Calculated properties

Formula & Space group & Case & Functional & Remark & Result & observed \\
\hline
AgZnVO4 & I-4 & - & DFT-PBEsol & - & cell volume per atom 14.9 Å3/atom & - \\
SnTe2 & Pa-3 & - & BLYP & doubtful & density of states within about 0.4 eV of the Fermi energy 0.529 states/eV per atom & - \\
Au2Al2SeS3 & C2 & on the lattice of Ag2Al2SeS3 & PBEsol+D3 & - & calculated Eg^dir 1.873 eV & - \\
UNiAs2 & P4/nmm & - & LDA+SOC & not the ground state & net magnetization 0.22 μ_B/atom & - \\
Ca4Mn4P4CN3 & I4mm & - & SevenNet-l3i5 (machine-learned potential) & - & elastic constant C44 44.27 GPa; Poisson's ratio (Voigt–Reuss–Hill average) 0.274; longitudinal sound velocity vl (polycrystalline) 6.284 km/s; transverse elastic wave velocity in the polycrystal 3.506 km/s; elastic Debye temperature θD 480.2 K & - \\
In2Ga2PSb3 & P3m1 & - & r2SCAN0 & - & cell volume per atom 29.1 Å3/atom & - \\
Au3CoSn3 & R-3 & - & hybrid DFT (HSE06) & - & cell volume per atom 20.8 Å3/atom & - \\
C5H5NO3S & P21/c & at 6 GPa & rVV10 & - & cell volume per atom 8.2 Å3/atom & C5H5NO3S (P21/c) at ambient pressure: volume 10.26 Å³/atom (298 K, diffraction) \\
VRhAuZn & I-4m2 & on the lattice of TaRhAuZn & DFT (r2SCAN) & - & density of states within about 0.2 eV of the Fermi energy 0.688 states/eV per atom; average electron speed at the Fermi level 3.371 10⁵ m/s; spin polarization near EF 47.53 %; maximum site-projected spin moment 2.074 μB & - \\
Mo6NiGa & Pm-3 & - & SevenNet-0 (machine-learned potential) & - & compression modulus 252 GPa & - \\
Ta4SnC2As & P-6m2 & - & r2SCAN-L & - & density of states within about 0.2 eV of the Fermi energy 0.397 states/eV per atom & - \\
SnGeO4 & Cmmm & -1.2% biaxial strain in the (100) plane & vdW-DF-C09 & - & conduction-band effective mass 0.19 m_e & - \\